crystal  space group  case  functional  formation energy per atom [eV per atom]  observed
tetragonal Cs2LiMnCl6  I4/mmm, #139  -  r2SCAN+U+rVV10  -1.90  -
tetragonal CePd2As2  P4/nmm, #129  -  GGA-PBE  -0.85  -
monoclinic chlorine monofluoride (ClF)  Cm, #8  -  r2SCAN+rVV10  -0.34  -
rhombohedral manganese(I) fluoride (MnF)  R-3m, #166  -  r2SCAN+U  -1.96  -
LiMoO2  Pmmn  -  r2SCAN+U  -2.03  -
GdPt  Pnma  -  r²SCAN  -1.28  formation enthalpy -218.6 kJ/mol (powder, direct synthesis calorimetry)
Li9Fe5F20  C2  -  r2SCAN+U  -2.84  -
monoclinic Si3O4BrCl3  C2, #5  -  r²SCAN  -2.23  -
monoclinic CoVO4  C2/m, #12  -  r2SCAN+U+rVV10  -1.79  -
trigonal YAgZnAs2  P3m1, #156  -  r2SCAN+rVV10  -0.75  -
BaCd2As2  I4/mmm  no spin  r2SCAN+rVV10  -0.75  -
Rb4Na2Pd3H6  I4/mmm  -  r²SCAN  -0.26  -
hexagonal Nb2VGeB4  P-6m2, #187  -  r²SCAN  -0.68  -
tetragonal Mn6PtGe  I422, #97  -  r²SCAN  -0.27  -
Nb2SeI6  C2/c  -  r2SCAN+rVV10  -0.65  -
SrRu6BAs3  P-6m2  -  GGA-PBE  -0.17  -